First-principles data

Crystal; Space group; Case; Method; Remark; Result; lab value
titanium monoxide (TiO); P-6m2; -; LDA; doubtful; near-Fermi-level density of states (DOS, window half-width ≈ 0.2 eV) 0.036 states/eV per atom; -
AuBiF4; Cmmm; -; r2SCAN+D3(BJ); -; "cell parameter a 7.334 angstrom; length of lattice vector b 8.081 angstrom; lattice constant c 3.776 angstrom; crystal density 7.152 g/cm³; mean nearest-neighbor separation 2.284 angstrom"; -
L12 MnNi3; Pm-3m; -; TPSS; -; magnetic moment per atom 1.24 μ_B/atom; saturation moment per atom 1.1 μB (Cu3Au type, 0 K, ordered state)
barium fluoride (BaF2); Fm-3m; using the SrF2 cell parameters; B3LYP; -; calculated bandgap energy 9.77 eV; unstrained BaF2 (fluorite, Fm-3m): band gap 10.59 eV (low temperature)
ordered YTa0.5Nb0.5O4; P2; -; GLLB-SC; -; calculated bandgap energy 6.10 eV; -
NaMnVF6; P42nm; -; MACE-MPA-0 (machine-learned potential); without LO-TO splitting; highest optical phonon frequency at Γ 534 cm-1; -
CoInSn2; P-6m2; -; MACE-MPA-0 (machine-learned potential); without LO-TO splitting; highest optical phonon frequency at Γ 190 cm-1; -
Pr3Ni20Ge6; Fm-3m; -; PBE; -; cell parameter a 11.74 angstrom; -
tetragonal CsAuI3; I4/mmm; (100) in-plane biaxial strain of +2.4%; r2SCAN; -; calculated minimum direct band gap 0.939 eV; unstrained CsAuI3 (distorted perovskite, I4/mmm): optical gap 1.31 eV (optical reflectivity)
orthorhombic palladium disulfide; -; -; rVV10; -; "crystal density 4.765 g/cm³; mean nearest-neighbor separation 2.203 angstrom; cell parameter a 5.591 angstrom; length of lattice vector b 5.664 angstrom; lattice constant c 7.506 angstrom; average distance from the S site to its 4 nearest neighbors 2.528 angstrom"; density 4.75 g/cm³, a = 5.46, b = 5.541, c = 7.531 Å (diffraction, on the paper's own axes)
Ag2TeO3; C2/m; -; PBEsol; -; electron effective mass m* 1.02 m_0; -
Li2CuBi; Fm-3m; -; PET-MAD-S 1.6 (machine-learned potential); without LO-TO splitting; highest optical phonon frequency at Γ 332 cm-1; -
GaAlBAs3; P3m1; (0001) in-plane biaxial strain of -0.8%; GW (G₀W₀@PBE); -; calculated bandgap energy 0.81 eV; -
CdZnO2; P4/mmm; at 1 GPa; rev-vdW-DF2; -; average volume per atom 12.2 Å³ per atom; -
B1 sodium iodide; -; -; RPBE; -; average volume per atom 37.4 Å³ per atom; volume 33.90 Å³/atom (diffraction)
alpha-zinc thioaluminate; -; -; PBE; doubtful: the result may have an error that comes from the set-up or the analysis; electron effective mass m* 0.35 m_0; -